Computed values

PtNi3(100) surface (I4/mmm, tetragonal), thickness t = 3.6 Å
functional: DFT-r2SCAN
N(E) within ~0.2 eV of E_F: 1.197 states/eV per atom
DOS spin polarization near E_F: -70.76 %
largest local spin magnetic moment μ_spin: 0.986 Bohr magnetons

calcium molybdate (C2/m, monoclinic), Lu-on-Ca substitution (Lu_Ca) (site 1 of 2), 1 of 4 replaced
functional: BLYP+U
calculated largest spacing between adjacent energy levels near the Fermi level: 3.169 eV
calculated electronic gap between occupied and empty levels: 0.000 eV
measured: undoped CaMoO4 (I41/a): band gap = 3.87 eV (powder, optical band gap)

FePd5Cu6(001) surface (Immm, orthorhombic), thickness t = 17.2 Å
functional: DFT-PBEsol
E_surf: 1.74 J/m²

Ag5Cu2 (R-3m), (11-20) surface, 5.6 Å film
functional: DFT-PBEsol
E_surf: 1.25 J/m²

Ga13N2 (R-3m, rhombohedral)
functional: DFT-PBEsol
N(E) within ~0.4 eV of E_F: 0.209 states/eV per atom
Voigt–Reuss–Hill shear modulus: 31.30 GPa
Young's modulus E in the Hill approximation: 81.93 GPa
elastic tensor component C11: 114.1 GPa
elastic tensor component C12: 47.03 GPa
elastic tensor component C13: 44.50 GPa

Sc5Cu4Al(110) surface (P4/mmm, tetragonal), thickness t = 9.1 Å
functional: DFT-HSE06
remark: doubtful: it includes the strain energy of another functional's geometry
E_surf: 1.40 J/m²

NaLi2TeF (P4/mmm, tetragonal)
functional: PET-MAD-S 1.6 (machine-learned potential)
volume per atom: 16.8 Å3/atom

Zr2Ti6Si7Ge (Cm, monoclinic), neutral Si-site vacancy (V_Si) (site 4 of 5), 32-atom supercell, referenced to the pure elements
functional: DFT-r2SCAN
E_f: 2.83 eV